{"compound": "scandium indium aluminum nitride Sc2InAlN4", "space_group": "Pmmm", "method": "AM05", "calculated band gap [eV]": 0.80}
{"compound": "hexagonal diamond silicon", "system": "(0001) slab, slab thickness 12.6 Å, H-passivated", "method": "HSE06@PBE", "calculated band gap [eV]": 1.33, "experiment": "bulk Si (4H, P63/mmc): optical gap = 1.2 eV (single crystal)"}
{"compound": "lithium calcium silicate", "space_group": "I-42m", "system": "(100) slab, 12.6-Å-thick slab", "method": "SCAN", "remark": "doubtful: the cell may not be fully relaxed", "calculated band gap [eV]": 4.32}
{"compound": "GaB2N3", "space_group": "Imm2", "system": "(100) surface, 6.8 Å film", "method": "HSE06@PBE", "calculated band gap [eV]": 3.37}
{"compound": "SnGeO4", "space_group": "I41md", "method": "HSEsol", "calculated band gap [eV]": 2.80}
{"compound": "spinel hafnium(IV) nitride", "method": "HSE06@PBE", "calculated band gap [eV]": 2.00, "experiment": "Hf3N4 (I-43d): band gap = 1.8 eV (at an unstated temperature, by x-ray absorption and emission)"}
{"compound": "antimony(III) telluride", "space_group": "Pnma", "system": "2D sheet, 2 ML", "method": "LDA", "calculated band gap [eV]": 0.50, "experiment": "bulk Sb2Te3 (rhombohedral, R-3m): band gap = 0.3 eV"}
{"compound": "magnesium cadmium zinc telluride MgCd2ZnTe4", "space_group": "I-4", "method": "GGA-PBE", "calculated band gap [eV]": 1.00}
{"compound": "rhombohedral SbI3", "space_group": "R-3", "system": "sheet, 1 layer", "method": "HSE06@PBE", "calculated band gap [eV]": 2.82, "experiment": "bulk SbI3 (R-3): band gap = 2.3 eV"}
{"compound": "Al2GaP2As", "space_group": "Imm2", "system": "(010) surface, 5.9 Å film", "method": "RPBE+D3", "calculated band gap [eV]": 0.41}
{"compound": "WSeTe", "space_group": "P63mc", "system": "2D sheet, layer count 1", "method": "GGA-PBE", "calculated band gap [eV]": 1.44}
{"compound": "yttrium niobate", "space_group": "P2/c", "system": "(010) slab, 10.8-Å-thick slab", "method": "PBE0@PBE", "calculated band gap [eV]": 5.93, "experiment": "YNbO4 (C2/c): optical gap = 4.4 eV (at an unstated temperature, from Tauc plots of transmittance, on a single crystal)"}
{"compound": "gallium dichloride", "space_group": "Pnna", "system": "(001) slab, 4.7-Å-thick slab", "method": "WC", "calculated band gap [eV]": 4.17}
{"compound": "HfZrO4", "space_group": "I41/a", "method": "HSE06@PBE", "calculated band gap [eV]": 6.30}
{"compound": "calcium cadmium bromide CaCdBr4", "system": "2D sheet", "method": "HSE", "calculated band gap [eV]": 4.58}
{"compound": "Ba3Sr3Pb2O2", "space_group": "P-4m2", "method": "HSE", "remark": "doubtful: the step to a band edge, which was taken from another method's bands, may not hold here", "calculated band gap [eV]": 0.00}
{"compound": "scandium indium nitride ScInN2", "space_group": "R-3m", "system": "(11-20) slab, 8.2-Å-thick slab", "method": "GGA-PBE", "calculated band gap [eV]": 0.00}
{"compound": "RbH2ZnOI3", "space_group": "Cc", "method": "HSE06@PBE", "calculated band gap [eV]": 3.89}
{"compound": "wurtzite aluminum arsenide", "space_group": "P63mc", "system": "(11-20) slab, 10.0-Å-thick slab", "method": "HSE06@PBE", "calculated band gap [eV]": 2.21, "experiment": "bulk AlAs (F-43m): band gap = 2.16 eV (approximate)"}
{"compound": "magnesium cadmium telluride MgCd2Te3", "space_group": "Imm2", "system": "(010) slab, 6.9-Å-thick slab", "method": "HSE06@PBE", "calculated band gap [eV]": 2.50}
{"compound": "Ag3Zn", "space_group": "Pm-3m", "method": "PBE+SOC", "calculated band gap [eV]": 0.00}
{"compound": "Tl2Ti2AsPSe10", "space_group": "Cm", "method": "GLLB-SC", "calculated band gap [eV]": 1.15}
{"compound": "LiI", "system": "(110) film, about 10 Å thick, with Ag for the outermost Li", "method": "GGA-PBEsol", "calculated band gap [eV]": 1.70}
{"compound": "SnGeSe4", "system": "sheet", "method": "GGA-PBEsol", "calculated band gap [eV]": 0.21}
{"compound": "hafnia", "space_group": "Pca21", "system": "(100) slab, 10.4-Å-thick slab", "method": "vdW-DF-cx", "calculated band gap [eV]": 4.14, "experiment": "bulk HfO2 (phase not stated): band gap = 5.8 eV (approximate value)"}
{"compound": "Co4Pd3 intermetallic", "system": "thin film exposing the (100) face, ~10 Å thick ({211} of the parent cubic lattice)", "method": "LDA", "calculated band gap [eV]": 0.00}
{"compound": "lithium bismuthate", "space_group": "R-3c", "method": "WC", "calculated band gap [eV]": 0.68, "experiment": "LiBiO3 (Pccn): optical gap = 1.7 eV (diffuse reflectance)"}
{"compound": "VCoNiSi3", "space_group": "R3m", "system": "(11-20) surface, 3.8 Å film", "method": "PW91", "calculated band gap [eV]": 0.00}
{"compound": "Sn2Ge2SSe3", "space_group": "Pm", "system": "2D sheet, layer count 1", "method": "HSE", "calculated band gap [eV]": 1.37}
{"compound": "TaNb2Al9 intermetallic", "space_group": "Immm", "method": "r²SCAN", "calculated band gap [eV]": 0.00}
{"compound": "zinc-blende ZnSe", "space_group": "F-43m", "method": "HSE06@PBE", "calculated band gap [eV]": 2.37, "experiment": "band gap = 2.8 eV (bulk)"}
{"compound": "TaW3Ag intermetallic", "space_group": "Cm", "system": "(010) slab, 4.6-Å-thick slab", "method": "GGA-PBE", "calculated band gap [eV]": 0.00}